- BaSrPd2Ga2 (space group P-3m1): DFT-r2SCAN E_f -0.7 eV per atom
- ordered Mg0.75Cd0.25O (space group #12): RPA@r²SCAN E_f -2.6 eV per atom
- CaZnW2O8 (space group #82): DFT-r2SCAN mean clamped-ion dielectric constant 4.155, zero-frequency electronic refractive index (directional average) 2.038, optical birefringence (extraordinary minus ordinary) -0.002
- LaYCo (space group #71), +1.6% strain applied along the [100] axis: PET-OMat-S (machine-learned potential) E(ε) − E(0) 1.364 meV/atom, uniaxial stress (+ tensile, − compressive) 1.013 GPa
- LaNi2BiC (space group #63): DFT-PBEsol E_f -0.2 eV per atom
- BaPtZn3 (space group I4mm): DFT-PBEsol in-plane ρλ product 11.28 10⁻¹⁶ Ω m², (ρλ)_c 20.96 10⁻¹⁶ Ω m², ν_H 0.365, longitudinal wave speed c_L in a polycrystal 3.237 km/s, transverse elastic wave velocity in the polycrystal 1.490 km/s, Debye temperature from elastic constants 182.3 K
- YScInN3 (space group I4mm): HLE17 hole effective mass m_h* harmonically averaged over directions 0.428 m_e
- D022 TaPt3 (space group #139): MACE-MPA-0 (machine-learned potential) volume 16 Å³ per atom [lab value: TaPt3 (Pmmn): volume 15.39 Å³/atom (diffraction)]
- ordered In0.8Ga0.2P0.2As0.8 (space group #44): DFT-r2SCAN maximum distance from In to its first-shell neighbors 2.630 Å
- Ti3ZnN (space group #221): HISS+SOC theoretical band gap 0.0 eV
- Ca2Pd3Sb (space group #166): LDA (VWN) DOS within ~0.2 eV of E_F 0.482 states/eV per atom
- Cu2HgGeS2Te2 (space group #42): MACE-MPA-0 (machine-learned potential) E_f -0.2 eV per atom
- H (space group I4/mmm), at 3 GPa: HISS theoretical band gap 10.2 eV [lab value: H2 (solid, P63/mmc) at ambient pressure: band gap 15.0 eV (solid molecular hydrogen)]
- Cs2Pt (space group #225): DFT-r2SCAN (remark: without LO-TO splitting) highest optical phonon frequency at Γ 61 cm^-1
- wurtzite InN (space group #186), +3.6% [1-100]/[11-20] shear strain: PBEsol on HSE06 bands with spin–orbit coupling (remark: doubtful) isotropically averaged hole mobility (T = 300 K) 113.7 cm²/Vs [lab value: unstrained InN (wurtzite, P63mc): hole mobility 30 cm²/(V s) (300 K)]
- AgGeNS (space group #15): WC CBM effective mass 0.31 m_e
- CaZrPt2 (space group P4/mmm): SevenNet-l3i5 (machine-learned potential) (remark: without LO-TO splitting) highest optical phonon frequency at Γ 221 cm^-1
- Pb4CdSTe4 (space group #166), +0.8% biaxial strain parallel to (0001): PET-OMAD-S (machine-learned potential) (remark: without LO-TO splitting) highest optical phonon frequency at Γ 176 cm^-1
- Ta4CN (space group P-3m1): AM05 DOS within ~0.2 eV of E_F 0.350 states/eV per atom
- Ir2Cu3Al3 (space group #189): DFT-r2SCAN E_f -0.5 eV per atom
- Rb2PdAsP (space group #11): DFT-PBEsol (remark: doubtful) total (electronic + ionic) dielectric constant 12
- NiCo5 (space group #10): PBEsol+DMFT largest screened d-shell local moment in the paramagnetic phase 0.863 μB, largest instantaneous d-shell moment m_inst 1.637 μB, quasiparticle mass renormalisation 2.317
- ZnMoO4 (space group #15): DFT-PBEsol (remark: without LO-TO splitting) highest optical phonon frequency at Γ 867 cm^-1 [lab value: ZnMoO4 (P2/c): highest zone-centre phonon 878 cm⁻¹ (powder, FT-Raman)]
- Ca2ThTe2S2 (space group #65): DFT-PBEsol (remark: doubtful: two programs disagree under PBEsol) mean clamped-ion dielectric constant 7.967, zero-frequency electronic refractive index (directional average) 2.823